Calculated properties

We ran SevenNet-0 (machine-learned potential) on HfTi2Nb2N5 (space group R3m) (-3% uniaxial strain along [11-20]) and found that its volume is 11 Å³ per atom. When ordered PbSe$_{0.5}$Te$_{0.5}$ (space group R3m, No. 160) is calculated with PET-OMat-S (machine-learned potential) (remark: doubtful: it relaxed to a cell whose proportions differ from the given one's by over 8%), the volume is 43 Å³ per atom. We ran PBE on GaNaOS (space group P3m1, No. 156) and found that its volume is 18 Å³ per atom. We ran PBE on cubic cesium lead trifluoride (space group Pm$\bar{3}$m, No. 221) and found that its volume is 24 Å³ per atom. In the lab, it shows a volume of 22.12 Å³/atom (diffraction). We ran PBEsol on Ni$_{3}$PdGe$_{4}$ (space group Pm, No. 6) (-1.6% (010) biaxial strain) and found that its volume is 14 Å³ per atom. When NbTa$_{2}$HfC$_{4}$ (space group I4/mmm, No. 139) (+1.5% (110) biaxial strain) is calculated with PBEsol, the volume is 11 Å³ per atom. We ran PBEsol on ordered NiSi$_{0.5}$Ge$_{0.5}$ (space group Pmc2$_{1}$, No. 26) and found that its volume is 12 Å³ per atom. We ran MACE-MPA-0 (machine-learned potential) on Cu$_{4}$S$_{2}$TeSe (space group P$\bar{6}$m2, No. 187) and found that its volume is 17 Å³ per atom. We ran GFN1-xTB (tight binding) on Mo$_{2}$WS$_{6}$ (space group Cm, No. 8) (+1.5% uniaxial strain parallel to [010]) (remark: doubtful: it relaxed to a cell whose proportions differ from the given one's by over 8%) and found that its volume is 17 Å³ per atom. When ordered Hf$_{0.6}$Ti$_{0.4}$N (space group R$\bar{3}$m, No. 166) (+2% uniaxial strain parallel to [0001]) is calculated with PBEsol, the volume is 11 Å³ per atom. When WC-type molybdenum mononitride (space group P$\bar{6}$m2, No. 187) is calculated with r²SCAN, the volume is 10 Å³ per atom. In experiments on MoN (P63mc), the volume is 10.01 Å³/atom (diffraction). We ran SevenNet-0+D3(BJ) (machine-learned potential) on InGaS2 (space group P-6m2) and found that its volume is 24 Å³ per atom. When hcp yttrium (space group P6$_{3}$/mmc, No. 194) is calculated with PBE, the volume is 33 Å³ per atom. Measurements on it find a volume of 33.18 Å³/atom (diffraction). When distorted 1T-niobium ditelluride (+1.6% (001) biaxial strain) is calculated with optB88-vdW, the volume is 29 Å³ per atom. Measurements on unstrained NbTe2 (C2/m) find a volume of 26.20 Å³/atom (diffraction). When Fe$_{2}$Sr$_{3}$O$_{5}$ (space group Immm, No. 71) (+0.5% (001) biaxial strain) is calculated with PBEsol, the volume is 14 Å³ per atom. We ran r²SCAN on cubic strontium stannate and found that its volume is 13 Å³ per atom. In the lab, SrSnO3 (Pnma) shows a volume of 13.07 Å³/atom (diffraction). When Mg2SSe (space group R-3m) (-1.2% biaxial strain in the (11-20) plane) is calculated with PET-OMat-S (machine-learned potential), the volume is 19 Å³ per atom. We ran PBEsol on MgZn2Te3 (space group P3m1) and found that its volume is 30 Å³ per atom. We ran PBEsol on Al$_{7}$N$_{2}$P$_{3}$As$_{2}$ (space group Cm, No. 8) and found that its volume is 17 Å³ per atom. We ran PBEsol+D3(BJ) on AlGa$_{2}$LuO$_{6}$ (space group Cm, No. 8) and found that its volume is 11 Å³ per atom. We ran r²SCAN on HfGeSi$_{2}$O$_{8}$ (space group P2, No. 3) and found that its volume is 10 Å³ per atom. When SnTi$_{2}$Pb$_{3}$O$_{9}$ (space group P4/mmm, No. 123) is calculated with r²SCAN, the volume is 13 Å³ per atom. We ran PBE on In2GaAlO6 (indium gallium aluminum oxide) (space group #146) and found that its volume is 11 Å³ per atom. We ran r²SCAN on ordered Cd$_{0.5}$Zn$_{0.5}$Te (space group P3m1, No. 156) and found that its volume is 32 Å³ per atom. We ran AM05 on rock-salt ZrN (space group Fm-3m) (+1.5% uniaxial strain along [001]) and found that its volume is 12 Å³ per atom. Experiment gives unstrained ZrN (Fm-3m) a volume of 11.99 Å³/atom (diffraction). We ran MACE-MPA-0+D3(BJ) (machine-learned potential) on InGa5Al2N8 (space group I-4m2) (+1% biaxial strain in the (001) plane) and found that its volume is 12 Å³ per atom. When ZrGe$_{3}$Si$_{2}$N$_{8}$ (space group C2, No. 5) is calculated with PBEsol, the volume is 11 Å³ per atom. We ran MACE-MPA-0 (machine-learned potential) on Ga$_{2}$InNi$_{6}$Mn$_{3}$ (space group P$\bar{3}$m1, No. 164) (+1.2% (0001) biaxial strain) and found that its volume is 13 Å³ per atom. We ran PBEsol on B2 GaCo (space group Pm$\bar{3}$m, No. 221) and found that its volume is 11 Å³ per atom. Measurements on GaCo (Pm-3m) find a volume of 11.92 Å³/atom (diffraction). When WTa$_{4}$N$_{5}$ (space group P$\bar{6}$m2, No. 187) is calculated with PET-OMat-S (machine-learned potential), the volume is 11 Å³ per atom. When Zn$_{4}$Cu$_{2}$AuPt (space group Pmmm, No. 47) is calculated with PBE, the volume is 14 Å³ per atom. We ran PBE+D3(BJ) on MoNbS$_{2}$Se$_{2}$ (space group P$\bar{6}$m2, No. 187) and found that its volume is 19 Å³ per atom.